Calculated properties

FeGe2SeTe2 (space group P3m1); LDA (remark: not the ground state; doubtful); volume per atom: 21 Å3/atom
LiZnPS4 (space group I-4); HSE06; computed Eg: 3.8 eV [experiment: optical gap = 3.38 eV (at an unstated temperature)]
Ti3MoAl8 (space group Imm2); PBEsol; E_f: -0.4 eV atom⁻¹
BiSbSeTe2 (space group R3m); HSE06@PBE (remark: doubtful: the gap is so narrow that the bands may be crossed or inverted); computed Eg: 0.0 eV
In3V3N8 (space group P-6); PBE; E_f: -0.2 eV atom⁻¹
Zn3SeTe2 (space group I4/mmm); PBE (remark: doubtful: it includes the strain energy of another functional's geometry); E_f: -0.2 eV atom⁻¹
CdZnBr4, nanosheet; PBE; IP: 7.2 eV
Sr2NiMoO6 (space group I4/m), +3% uniaxial strain along [100], other dimensions held; r²SCAN (remark: doubtful); mh* (harmonic average over directions): 0.686 m₀